First-principles data

Compound & Space group & Case & measured & Functional & Result \\
\hline
orthorhombic mercury(II) oxide & - & (001) in-plane biaxial strain of +2%, no out-of-plane cell relaxation & unstrained HgO (Pnma): band gap = 2.19 eV (powder, photoconductivity) & GW (G₀W₀@r2SCAN) & calculated energy gap 2.69 eV \\
MoPt2Au2 & P-3m1 & - & - & DFT-r2SCAN & lowest ω$_{opt}$(Γ) (< 0 if imaginary) 26.10 cm⁻¹ \\
HfW$_{2}$MoSi$_{4}$ & #6 & - & - & MACE-MPA-0 (machine-learned potential) & bulk modulus B$_{0}$ 204 GPa \\
CrB-type nickel monoboride & - & uniaxial strain ∥ [010]: -4.5% & unstrained NiB (Cmcm): band gap = 0 eV (metallic, no gap) & DFT-r2SCAN & calculated energy gap 0.00 eV \\